r²SCAN gives cubic thallium(I) orthovanadate (#198) a volume of 19.3 Å³/atom.

r²SCAN predicts that tetragonal NpIr2Si2 (#129) has a volume of 16.9 Å³/atom.

r²SCAN predicts that orthorhombic ZrPdP (#62) has a volume of 15.9 Å³/atom.

r²SCAN+rVV10 predicts that hexagonal thorium diselenide (#189) has a volume of 25.3 Å³/atom. In experiments on ThSe2 (Pnma), the volume is 25.41 Å³/atom (diffraction).

r²SCAN+U+rVV10 gives orthorhombic CuFeCl4 (#20) a volume of 21.2 Å³/atom.

r²SCAN gives K2MgSnO4 (I-4) a volume of 16.8 Å³/atom.

HSE gives rhombohedral TlCrSe2 (#160) a volume of 23.7 Å³/atom.

r²SCAN gives monoclinic KFe(CN)2 (#12) a volume of 16.1 Å³/atom.

r²SCAN+rVV10 gives rhombohedral K2Cd3Cl8 (#166) a volume of 28.4 Å³/atom.

r²SCAN+rVV10 predicts that tetragonal CsSrAs (#129) has a volume of 40.5 Å³/atom.

r²SCAN gives monoclinic NH4Se2Br3 (#5) a volume of 24.9 Å³/atom.

r²SCAN+U predicts that trigonal Cu2FeF9 (#164) has a volume of 13.3 Å³/atom.

r²SCAN+rVV10 gives monoclinic Cs3AlCl6 (#12) a volume of 34.3 Å³/atom.

r²SCAN+rVV10 predicts that cubic Ru2Sb (#225) (no spin) has a volume of 18.0 Å³/atom.

r²SCAN gives orthorhombic Cs2CuCoS2Cl (#66) a volume of 25.6 Å³/atom.

r²SCAN+rVV10 predicts that rhombohedral Cs3W2Br9 (#160) has a volume of 32.5 Å³/atom.

r²SCAN predicts that tetragonal Sc7Pb3 (#139) has a volume of 24.1 Å³/atom.

r²SCAN+U predicts that orthorhombic iron antimonate (#65) has a volume of 11.1 Å³/atom.

r²SCAN gives monoclinic LiCuMn2N2 (#6) a volume of 11.0 Å³/atom.

r²SCAN+D4 gives tetragonal bismuth bromide (#84) a volume of 30.9 Å³/atom. Experiment gives BiBr3 (C2/m) a volume of 36.37 Å³/atom (diffraction).

r²SCAN predicts that triclinic CuScW2O8 (#2) has a volume of 11.9 Å³/atom.

GGA-PBE gives cubic K2CoCl6 (#225) a volume of 26.2 Å³/atom.

GGA-PBE gives tetragonal CoAl3 (#136) a volume of 15.3 Å³/atom.

r²SCAN gives orthorhombic ThVB4 (#65) a volume of 11.0 Å³/atom.